First-principles data

orthorhombic LiInSe2, (010) facet, 8.6 Å film by DFT (PBE) => conduction band minimum below the vacuum level 4.17 eV
Mg4ZnCdO6 (Cm, #8) by DFT (PBEsol) => calculated density 4.106 g/cm³, average distance from each atom to its closest neighbor 1.984 Å, a 5.757 Å, unit-cell parameter b 9.967 Å, lattice parameter c 5.230 Å, conventional unit-cell parameter β 90.03 deg
Sn3Ge2Si4C3 (Cm, #8) by DFT (PBE) => avg. NN distance (Ge) 2.064 Å, avg. NN distance (Sn) 2.337 Å
FeTeS (Pmn21, #31) by LDA+U => theoretical smallest valence-to-conduction band gap at the same k-point 0.511 eV
LaYLuScO6 (R3) by DFT (PBEsol) => formation energy -3.53 eV/atom
GaBN2 (P3m1, #156), (11-20) facet, 7.2 Å film by DFT (LDA) (remark: doubtful: it includes the strain energy of another functional's geometry) => surface energy γ 0.78 J m⁻²
rhombohedral Sb (R-3m, #166), (0001) facet, 11.0 Å film by DFT (r2SCAN) => density of states within about 0.2 eV of the Fermi energy 0.074 states/eV per atom
Sc6InGa2N9 (P-31m, #162) by PET-OMat-S+D3(BJ) (machine-learned potential) => cell volume per atom 11.0 Å3/atom
Sb2S3 (R-3m, #166) by optB88-vdW (remark: doubtful: the gap is so narrow that the bands may be inverted) => conduction-band effective mass 0.16 m_0
RuNiSi4 (P4/mmm, #123), (101) facet, 6.4 Å film by DFT (PBE) => density of states within about 0.2 eV of the Fermi energy 0.423 states/eV per atom
Hf3TiO8 (Immm, #71) by DFT (PBE) => cell volume per atom 12.2 Å3/atom
In4Te3 (R-3m), neutral Te vacancy (site 2 of 2), 28-atom cell, Te-rich by DFT (r2SCAN) (remark: doubtful) => E_f 1.67 eV
YScAl4N6 (Cm, #8) by PET-MAD-S 1.6 (machine-learned potential) => formation energy -1.48 eV/atom
Ba3Pb2Ge7 (C2/m) by DFT (LDA) (remark: doubtful) => density of states within about 0.4 eV of the Fermi energy 0.486 states/eV per atom
LiNbO3-type TiFeO3 by DFT (PBE) => a 5.114 Å, lattice parameter c 13.80 Å; vs measured: a = 5.124, c = 13.733 Å (LiNbO3-type, natural grains in shocked meteorite, electron diffraction)
BaSrTi2O6 (Cm, #8) by DFT (LDA) => cell volume per atom 12.0 Å3/atom
TaWS3Se (P3m1, #156), neutral S-on-Se antisite (S_Se), 24-atom cell by PBE+D3(BJ) => density of states within about 0.4 eV of the Fermi energy 0.348 states/eV per atom
GaSb (P3m1) by DFT (r2SCAN) => a 4.323 Å, lattice parameter c 7.131 Å
TaNbN2 (P-6m2, #187), (11-20) facet, 8.8 Å film by DFT (LDA) (remark: doubtful: it includes the strain energy of another functional's geometry) => surface energy γ 3.51 J m⁻²
MgZn3O4 (Amm2, #38), (010) facet, 4.0 Å film by DFT (LDA) (remark: doubtful: it includes the strain energy of another functional's geometry) => surface energy γ 3.00 J m⁻²
B1 TiC, (001) facet, 10.7 Å film by DFT (PBEsol) => average distance from each atom to its closest neighbor 2.112 Å, slab thickness d between the centres of the outermost atoms 8.656 Å, shortest nearest-neighbor distance 2.066 Å
Li3Ti2Ni2O8 (C2/m, #12), Co dopant on a Ni site (Co_Ni) (site 1 of 2), 1 in 4 by DFT (LDA) => net μ_spin per cell 5 μB, highest spin moment of any atom 1.439 μB
B2NP (R3m, #160) by DFT (PBE) (remark: doubtful: the gap is so narrow that the bands may be inverted) => hole effective mass (harmonic mean over directions) 0.302 m_0
In3GaSb4 (P-43m) by SevenNet-l3i5 (machine-learned potential) => cell volume per atom 34.9 Å3/atom
KLaTi2O6 (I-42m, #121), (100) facet, 5.5 Å film by DFT (PBEsol) => average distance from each atom to its closest neighbor 1.968 Å, slab thickness d between the centres of the outermost atoms 4.594 Å, shortest nearest-neighbor distance 1.768 Å
GaAlP2 (P3m1, #156), (11-20) facet, 5.8 Å film by DFT (PBEsol) => surface energy γ 0.90 J m⁻²
K2MnS2 (Ibam, #72), Ba dopant on a K site (Ba_K), 12.5% Ba by DFT (r2SCAN) => net μ_spin per cell 19 μB, highest spin moment of any atom 4.198 μB
W (Im-3m), (110) surface, 6.7 Å film by LDA+SOC => density of states within about 0.2 eV of the Fermi energy 0.889 states/eV per atom
α-GeTe (R3m), (11-20) surface, 6.3 Å film by hybrid DFT (HSE06) => IP 5.22 eV
Ba3Sr2CdO6 (Pmmm, #47) by HSE06@PBE => theoretical band gap 2.25 eV
NbVO5 (P1, #1), neutral O vacancy (Vac_O) (next to 2 Nb and 1 V), 28-atom cell, from the pure elements by DFT (PBE) => E_f 2.89 eV
t-HfO2 by DFT (PBE) => cell volume per atom 11.3 Å3/atom; vs measured: HfO2 (P21/c): volume 11.53 Å³/atom (diffraction)